Calculated properties

Calculations on Sn2CaF6 (space group P-1) with r2SCAN+rVV10 and r2SCAN yield a frequency of the most intense Raman mode of 100 cm^-1, an integrated intensity of the strongest Raman line as a percentage of the total of 14, a scattering efficiency of the strongest Raman line of 58 ×10⁻⁹ per cm per sr, a Raman scattering efficiency integrated over the whole spectrum of 410 ×10⁻⁹ per cm per sr and a mean ε_∞ of 3.08.
Calculations on mobile electrons in SrNaP (space group P-62m) with r2SCAN + SOC yield a Seebeck coefficient (1e+18 cm⁻³ doping, 300 K) of -398 μV K⁻¹, a Seebeck coefficient (1e+19 cm⁻³ doping, 300 K) of -210 μV K⁻¹, a Seebeck coefficient (1e+20 cm⁻³ doping, 300 K) of -72 μV K⁻¹ and a Seebeck coefficient (1e+21 cm⁻³ doping, 300 K) of -28 μV K⁻¹.
With r2SCAN+U, we obtain for MnPrGeO5 (space group P-1) an average Pr vibrational frequency ω_av of 137 cm^-1, an average Mn vibrational frequency ω_av of 275 cm^-1, an average Ge vibrational frequency ω_av of 301 cm^-1 and an average O vibrational frequency ω_av of 444 cm^-1.
With r2SCAN, we obtain for stillwellite-type PbBPO5 a mean ε_∞ of 3.44.
Calculations on SbSiTe3 (space group R-3) (300 K) with r2SCAN+rVV10 yield an a-axis lattice thermal conductivity of a single 100 nm grain of 1.9 W/mK, a b-axis lattice thermal conductivity of a single 100 nm grain of 1.9 W/mK and a κ_L ∥ c (within one 100 nm grain) of 0.44 W/mK.
With r2SCAN+rVV10, we obtain for BaSrZnP2 (space group Cmc21) (at 600 K) a frequency below which phonons contribute 50% of κ_L in 100 nm grains of 46 cm^-1 and a frequency below which phonons contribute 90% of κ_L in 100 nm grains of 147 cm^-1.
Calculations on InSiS3 (space group C2/m) (600 K) with r2SCAN+rVV10 yield a median phonon MFP for thermal transport of 3.2 nm, a median heat-carrier speed of 2.4 km s⁻¹ and a median lifetime of heat-carrying phonons of 1.5 ps.
Calculations on PtTe (space group R-3m) with PBEsol + SOC yield a λ of 0.46, a Σλ_ν/λ for the three lowest phonon branches (ν = 1–3) of 57 %, a critical temperature for superconductivity of 0.41 K, a T_c^aniso of 0.43 K, a T_c^McMillan of 0.50 K and a superconducting transition temperature from the Allen–Dynes formula of 0.50 K. Experiment gives it a superconducting temperature of 0.57 K (by resistivity, susceptibility and heat capacity, on single crystals).
Calculations on monoclinic NbAlO4 (space group C2/m) with r2SCAN yield a mean Al on-site force constant of 279 N/m, a mean Nb on-site force constant of 645 N/m and a mean O on-site force constant of 268 N/m.
With r2SCAN, we obtain for perovskite YLaO3 a pressure derivative of the highest mode frequency of 5.0 cm-1/GPa, a Grüneisen constant of the highest-frequency vibration of 1.16, a lowest mode Grüneisen constant from 50 cm-1 upwards of -1.0 and a K_0 of 143 GPa.
With r2SCAN+U, we obtain for In2MnF6 (space group P-1) a volume of 14 Å3/atom.
With r2SCAN + SOC, we obtain for p-type carriers in shirokshinite (Mg2NaKSi4O10F2) (remark: The holes are so heavy that they may hop rather than move in bands, which the calculation assumes) a largest ratio of power factor to scattering time at room temperature of 5.2 ×10¹⁰ W/(m K² s), a largest ratio of power factor to scattering time at 600 K of 6.5 ×10¹⁰ W/(m K² s) and a largest ratio of power factor to scattering time at 900 K of 8.5 ×10¹⁰ W/(m K² s).
Calculations on Tb2O7Se2 (space group P4_2/ncm) with r2SCAN yield a Tb RMS displacement per axis at 298 K of 0.070 Å, a Se RMS displacement per axis at 298 K of 0.072 Å and an O RMS displacement per axis at 298 K of 0.090 Å.
Calculations on mobile electrons in leiteite ZnAs2O4 with r2SCAN + SOC yield a Seebeck coefficient (1e+18 cm⁻³ doping, 300 K) of -606 μV K⁻¹, a Seebeck coefficient (1e+19 cm⁻³ doping, 300 K) of -408 μV K⁻¹, a Seebeck coefficient (1e+20 cm⁻³ doping, 300 K) of -213 μV K⁻¹ and a Seebeck coefficient (1e+21 cm⁻³ doping, 300 K) of -62 μV K⁻¹.
Calculations on Ca2LaNbO6 (space group R3) (at 300 K) with r2SCAN yield a lattice thermal conductivity (k_L) of 3.3 W/mK, a κ_L (isotopically pure) of 3.3 W/mK, a lattice thermal conductivity including grain-boundary scattering (100 nm grains) of 2.2 W/mK, a lattice component of thermal diffusivity of 1.4 mm²/s, a constant-volume heat capacity of 2.33 MJ/(m³ K) and an anharmonic linewidth/frequency (heat-capacity-weighted, %) of 2.9.
Calculations on Cr2Ca3O8 (space group C2) with r2SCAN+U and HSE06 (remark: signs depend on the cell's orientation) yield a piezoelectric strain coefficient d14 of 1.3 pC/N, a piezoelectric strain coefficient d16 of 22.4 pC/N, a piezoelectric strain coefficient d21 of 11.2 pC/N, a piezoelectric strain coefficient d22 of -8.6 pC/N, a piezoelectric strain coefficient d23 of -1.3 pC/N and a piezoelectric strain coefficient d25 of 9.4 pC/N.